DFT results

At the DFT (PBE) level, the point defect Ga$_\text{Si}$ in ZnSiSb$_2$ (P3m1) (doped with 25% gallium) shows an a-axis lattice constant of 4.296 angstrom, a lattice parameter c of 7.175 angstrom, an avg. dopant–NN distance (4 neighbors) of 2.711 angstrom and a volume change per atom of 0.164 %.

At the r2SCAN meta-GGA level, the point defect Hg$_\text{In}$ in Y$_2$Sc$_2$InN$_5$ (R3m) (site fraction 1/4) shows an a-axis lattice constant of 3.349 angstrom, a lattice parameter c of 40.34 angstrom, an avg. dopant–NN distance (6 neighbors) of 2.447 angstrom and a volume change per atom of 0.693 %.

At the PBE+D3(BJ) level, HfSnSe4 (P-3m1) shows an a-axis lattice constant of 3.777 angstrom and a lattice parameter c of 12.16 angstrom.

At the DFT (PBEsol) level, GeSb$_2$Te$_4$ (R$\bar{3}$m) shows an a-axis lattice constant of 4.246 angstrom, a lattice parameter c of 38.78 angstrom, a ρ$_{calc}$ of 6.800 g/cm^3, a mean NN distance of 2.980 angstrom and a minimum interatomic distance of 2.932 angstrom. As measured, GeSb2Te4 (R-3m) has a = 4.24, c = 41.125 Å (stable, layered) and a density of 6.467 g/cm³ (stable, layered, calculated from lattice parameters).

According to DFT-LDA, Sr$_2$TiRuO$_6$ (P4/mmm) has an a-axis lattice constant of 5.477 angstrom and a lattice parameter c of 3.813 angstrom.

At the r2SCAN meta-GGA level, Cd substituting for Pb (8-fold site) in Ni3Pb2S2 (R-3m) (1 in 8) shows an a-axis lattice constant of 5.579 angstrom, a lattice parameter c of 13.69 angstrom, an avg. dopant–NN distance (8 neighbors) of 2.839 angstrom and a volume change per atom of -1.051 %.

According to r2SCAN meta-GGA, WC-type TaN has an a-axis lattice constant of 2.940 angstrom and a lattice parameter c of 2.889 angstrom. Experiment gives it a = 2.934, c = 2.883 Å (powder XRD refinement).

At the DFT (PBEsol) level, the point defect Be$_\text{Al}$ (next to 3 As and 1 P) in Ga$_2$AlPAs$_2$ (Pm) (site fraction 1/4) shows an a-axis lattice constant of 6.775 angstrom, a b of 3.916 angstrom, a lattice parameter c of 9.645 angstrom, an avg. dopant–NN distance (4 neighbors) of 2.250 angstrom and a volume change per atom of -2.531 %.

At the DFT (PBEsol) level, Al$_3$AsSb$_2$ (P3m1) shows an a-axis lattice constant of 4.235 angstrom and a lattice parameter c of 20.95 angstrom.

According to PBE+D3(BJ), Sb substituting for Bi (site 2 of 3) in nevskite (BiSe) (P-3m1) (5.56% Sb) has an a-axis lattice constant of 4.207 angstrom, a lattice parameter c of 22.73 angstrom, an avg. dopant–NN distance (6 neighbors) of 2.921 angstrom and a volume change per atom of -0.246 %.

At the r2SCAN meta-GGA level, Br substituting for S in Pb4SSe2Te (Pmmm) (1 in 4) shows an a-axis lattice constant of 4.429 angstrom, a b of 6.282 angstrom, a lattice parameter c of 8.794 angstrom, an avg. dopant–NN distance (6 neighbors) of 3.230 angstrom and a volume change per atom of 1.506 %.

According to r2SCAN meta-GGA, ordered PdNiSi$_{0.5}$Ge$_{1.5}$ (Pm) has an a-axis lattice constant of 5.500 angstrom, a b of 3.468 angstrom and a lattice parameter c of 6.050 angstrom.

According to PBE+D3(BJ), the point defect C$_\text{Ga}$ (site 2 of 4) in ordered GaSe$_{0.75}$S$_{0.25}$ (P3m1) (site fraction 1/16) has an a-axis lattice constant of 3.718 angstrom, a lattice parameter c of 15.66 angstrom, an avg. dopant–NN distance (4 neighbors) of 2.111 angstrom and a volume change per atom of -2.277 %.

According to DFT (PBEsol), In substituting for Ge (site 1 of 3) in GeSi3 (Pm) (1 in 6) has an a-axis lattice constant of 6.786 angstrom, a b of 3.886 angstrom, a lattice parameter c of 9.622 angstrom, an avg. dopant–NN distance (4 neighbors) of 2.528 angstrom and a volume change per atom of 1.827 %.

At the DFT (PBE) level, ordered Ta$_{0.5}$Nb$_{0.5}$C (P$\bar{6}$m2) (with +1.5% equibiaxial strain applied parallel to (0001)) shows an a-axis lattice constant of 3.101 angstrom and a lattice parameter c of 11.43 angstrom.

According to DFT (PBEsol), Al3SbAs2 (P3m1) has an a-axis lattice constant of 4.126 angstrom and a lattice parameter c of 10.13 angstrom.

At the r2SCAN meta-GGA level, the point defect Sn$_\text{Al}$ in ordered Al$_{0.5}$In$_{0.5}$GaO$_3$ (R3) (site fraction 1/4) shows an a-axis lattice constant of 5.128 angstrom, a lattice parameter c of 13.77 angstrom, an avg. dopant–NN distance (6 neighbors) of 2.077 angstrom and a volume change per atom of 3.721 %.

According to r2SCAN meta-GGA, the point defect In$_\text{Cd}$ (site 2 of 2) in MgCd$_2$Zn$_3$O$_6$ (Cm) (site fraction 1/6) has an a-axis lattice constant of 12.39 angstrom, a b of 3.350 angstrom, a lattice parameter c of 7.931 angstrom, an avg. dopant–NN distance (4 neighbors) of 2.067 angstrom and a volume change per atom of 0.338 %.

At the DFT (PBE) level, B substituting for Si in Ge3Si (R-3m) (1 in 8) shows an a-axis lattice constant of 3.981 angstrom, a lattice parameter c of 39.11 angstrom, an avg. dopant–NN distance (4 neighbors) of 2.167 angstrom and a volume change per atom of -2.656 %.

According to DFT (PBE), GaScO3 (C2/m) has an a-axis lattice constant of 12.96 angstrom, a b of 3.194 angstrom, a lattice parameter c of 6.005 angstrom, a ρ$_{calc}$ of 4.453 g/cm^3, a mean NN distance of 1.908 angstrom and a conventional unit-cell parameter β of 102.4 degrees.

According to DFT (PBEsol), Sn$_3$SSe$_2$ (P$\bar{3}$m1) has an a-axis lattice constant of 4.156 angstrom, a lattice parameter c of 10.17 angstrom, a ρ$_{calc}$ of 5.962 g/cm^3, a mean NN distance of 2.924 angstrom and a minimum interatomic distance of 2.884 angstrom.

According to DFT (PBE), AlB$_7$N$_8$ (Cm) has an a-axis lattice constant of 11.54 angstrom, a b of 2.628 angstrom and a lattice parameter c of 8.752 angstrom.

At the DFT (PBE) level, the point defect Ge$_\text{Al}$ (site 1 of 5) in ordered AlP$_{0.2}$As$_{0.8}$ (Cm) (site fraction 1/15) shows an a-axis lattice constant of 6.989 angstrom, a b of 4.028 angstrom, a lattice parameter c of 16.62 angstrom, an avg. dopant–NN distance (4 neighbors) of 2.553 angstrom and a volume change per atom of 0.822 %.

At the DFT (PBEsol) level, the point defect Pb$_\text{Al}$ in InAlTe$_3$ (R$\bar{3}$) (site fraction 1/6) shows an a-axis lattice constant of 7.257 angstrom, a lattice parameter c of 19.69 angstrom, an avg. dopant–NN distance (6 neighbors) of 3.056 angstrom and a volume change per atom of 2.763 %.

According to PBE+D3(BJ), the point defect Sb$_\text{Nb}$ in NbWO$_4$ (P$\bar{6}$m2) (site fraction 1/4) has an a-axis lattice constant of 2.896 angstrom, a lattice parameter c of 9.933 angstrom, an avg. dopant–NN distance (6 neighbors) of 2.089 angstrom and a volume change per atom of 1.018 %.

According to r2SCAN meta-GGA, Mo substituting for Bi in K2BiNbO6 (Fm-3m) (1 in 4) has an a-axis lattice constant of 8.190 angstrom, an avg. dopant–NN distance (6 neighbors) of 1.965 angstrom and a volume change per atom of 1.161 %.

According to DFT (PBE), GaAl2NP2 (I-4m2) has an a-axis lattice constant of 3.665 angstrom, a lattice parameter c of 14.96 angstrom, a ρ$_{calc}$ of 3.300 g/cm^3, a mean NN distance of 2.177 angstrom and a minimum interatomic distance of 2.029 angstrom.

At the DFT (PBE) level, AuIn$_2$ (P4/nmm) shows an a-axis lattice constant of 3.542 angstrom and a lattice parameter c of 11.47 angstrom.

According to DFT (PBEsol), TaWMoRu (F-43m) has an a-axis lattice constant of 6.269 angstrom.

According to DFT (PBE), the point defect Ni$_\text{Cu}$ in ordered Be$_4$CuMg$_{0.5}$Cd$_{0.5}$ (P$\bar{4}$m2) (site fraction 1/8) has an a-axis lattice constant of 4.434 angstrom, a lattice parameter c of 6.288 angstrom, an avg. dopant–NN distance (16 neighbors) of 2.607 angstrom and a volume change per atom of -0.588 %.

At the r2SCAN meta-GGA level, Cd substituting for Ca in 6R-CaSi2 (R-3m) (1 in 8) shows an a-axis lattice constant of 3.839 angstrom, a lattice parameter c of 30.57 angstrom, an avg. dopant–NN distance (7 neighbors) of 3.001 angstrom and a volume change per atom of -0.687 %.

At the r2SCAN meta-GGA level, ordered Sc$_{0.5}$Al$_{0.5}$BN$_2$ (P3m1) shows an a-axis lattice constant of 2.936 angstrom, a lattice parameter c of 9.705 angstrom, a ρ$_{calc}$ of 3.428 g/cm^3, a mean NN distance of 1.668 angstrom and a B–neighbour distance averaged over the 4 closest atoms of 1.707 angstrom.